Simulation summary

- NaHgAs3O6 (space group R3): GGA-PBEsol static relative permittivity 12.4
- wurtzite MgSe (space group P63mc): GGA-PBE static relative permittivity 7.4
- ilmenite cadmium metatitanate (space group R-3): GGA-PBEsol static relative permittivity 21.6 [experiment: static permittivity = 27 (powder, in the basal plane, infrared reflectance)]
- Sr2OSe (space group R-3m): GGA-PBE static relative permittivity 21.4
- Sr2ScNbO6 (space group Amm2): GGA-PBEsol static relative permittivity 57.8
- Ba2ZrPbO6 (space group I4/m), (001) biaxial strain, ε = -0.8%: GGA-PBEsol static relative permittivity 28.8
- Al3PAs2 (space group Imm2), -2% [010] uniaxial strain: GGA-PBEsol static relative permittivity 11.1
- MgO (magnesium monoxide), +3% biaxial (111) strain at constant perpendicular cell length: LDA static relative permittivity 11.8 [experiment: unstrained MgO (cubic, Fm-3m): static permittivity = 9.65 (298 K)]
- ordered MgS0.625Se0.375 (space group P3m1): r²SCAN static relative permittivity 6.5
- wurtzite zinc monosulfide (space group P63mc), (0001) biaxial strain, ε = +2%: GGA-PBE static relative permittivity 9.7 [experiment: unstrained ZnS (F-43m): static permittivity = 8.9 (300 K, oscillator fit to infrared reflectivity)]
- InGaAl2N4 (space group Pmm2): GGA-PBEsol static relative permittivity 10.1
- TiSi3O8 (space group Cmmm): GGA-PBEsol static relative permittivity 22.7
- half-Heusler HfPtGe (space group F-43m): GGA-PBE (remark: doubtful) static relative permittivity 21.1
- NaLi2Bi3S6 (space group C2/m), -1.5% biaxial strain in the (010) plane: GGA-PBE static relative permittivity 152.2
- zincblende aluminium nitride: GGA-PBEsol static relative permittivity 8.5 [experiment: AlN (F-43m): static permittivity = 8.07 (film, from the ellipsometric dielectric function)]
- YScInN3 (space group P3m1), in the unit cell of YScGaN3: GGA-PBE static relative permittivity 34.7
- ordered NaBr0.75Cl0.25 (space group Pm-3m), 0.5 GPa: GGA-PBEsol static relative permittivity 6.7
- CaTiO3 (calcium titanium trioxide) (space group P4mm): GGA-PBE static relative permittivity 21.3 [experiment: CaTiO3 (perovskite): static permittivity = 170 (at 50 Hz)]
- ordered K0.5Rb0.5H (space group P4/mmm): GGA-PBEsol static relative permittivity 12.3
- ordered Ge0.75Si0.25O2 (space group Cmmm), (001) biaxial strain, ε = +2%: GGA-PBEsol static relative permittivity 15.3
- fluorite cadmium difluoride (space group Fm-3m), +2% biaxial (111) strain at constant perpendicular cell length: GGA-PBE static relative permittivity 10.9 [experiment: unstrained CdF2 (fluorite, Fm-3m): static permittivity = 8.33 (298 K)]
- CaMgAsI (space group Pmm2): GGA-PBEsol static relative permittivity 10.0
- LuCuNI (space group P3m1): GGA-PBEsol (remark: doubtful) static relative permittivity 20.7
- alpha-CsCl (space group Pm-3m): LDA static relative permittivity 7.3 [experiment: static permittivity = 7.2 (infrared reflectivity oscillator fit)]